Simulation summary

compound, space group, system, method, remark, net magnetic moment μ [μ_B/atom], experiment
FeSi-type MnSi, -, -, LDA, -, 0.30, saturation moment per atom 0.2 μB (below Curie temperature)
Fe3Si2, R-3m, -, SCAN+rVV10, -, 1.05, -
Ti2Cu3, P4/nmm, -, BLYP, -, 0.06, -
Ag2MnSeO6, R3, "spiral magnetic structure, 120° turn angle", PBEsol+U, -, 0.00, -
Cs2CrClBr5, I4mm, "+2.4% biaxial strain in the (001) plane, other dimensions held", SOGGA, -, 0.23, -
H4FeO2Cl2, C2/m, -, GGA-PBEsol, -, 0.44, "saturation moment per atom 0.4722 μB (in a saturating field, 4 K, static-field magnetization)"
CoAl5, P-3m1, -, MS-PBEl, -, 0.12, -
MnPt2Se6, C2/m, in the ferromagnetic phase, HSE06, -, 0.33, -
KUCuS3, Cmcm, +0.5% uniaxial strain along [001], BEEF-vdW, -, 0.33, -
ZnFe2Se4, C2/m, -, LDA, -, 0.33, -
TaV2MoO6, R3, +1.6% (0001) biaxial strain, r²SCAN, "doubtful: the cells may differ in a second way, such as a distortion that only some of them made, so their differences needn't come from the stated change", 0.50, -
Ti3Au2In, P4/mmm, at 4 GPa, r²SCAN, doubtful, 0.44, -
Co2PtNi3, P3m1, -3.6% (0001) biaxial strain, WC, -, 0.90, -
TiCoGe, P-62m, -, MS2, -, 0.33, -
MnIr2Sn, Fm-3m, at the lattice parameters of MnIr2Ga, GGA-PBEsol, -, 1.20, -
Mn2N, Pnnm, -, WC, -, 1.43, -